Computed values

| formula | space group | case | theory | position of the lowest-energy 4f-5d absorption band of trivalent cerium [eV] | E_em(Ce³⁺, 5d → 4f) [eV] |
|---|---|---|---|---|---|
| Sr2AlH4I3 | P21 | - | PBEsol ΔSCF, scaled to measurement | 2.95 | 2.51 |
| matlockite-type strontium fluoroiodide | - | - | PBEsol ΔSCF, scaled to measurement | 3.75 | 3.60 |
| orthorhombic SrBr2 (strontium bromide) | Pnma, no. 62 | - | PBEsol ΔSCF, scaled to measurement | 4.19 | 3.68 |
| hexagonal LaBr2F | P6_3/mmc, no. 194 | - | PBEsol ΔSCF, scaled to measurement | 3.93 | 3.77 |
| Ca2(PF6)2ClF | P-1 | site: Ca2 | PBEsol ΔSCF, scaled to measurement | 4.66 | 4.26 |
| monoclinic CaP2SO9 | P2_1, no. 4 | - | PBEsol ΔSCF, scaled to measurement | 4.12 | 3.99 |
| cubic perovskite cesium calcium fluoride | Pm-3m, no. 221 | - | PBEsol ΔSCF, scaled to measurement | 4.11 | 3.69 |
| cubic yttrium oxyfluoride | F-43m, no. 216 | - | PBEsol ΔSCF, scaled to measurement | 3.53 | 3.39 |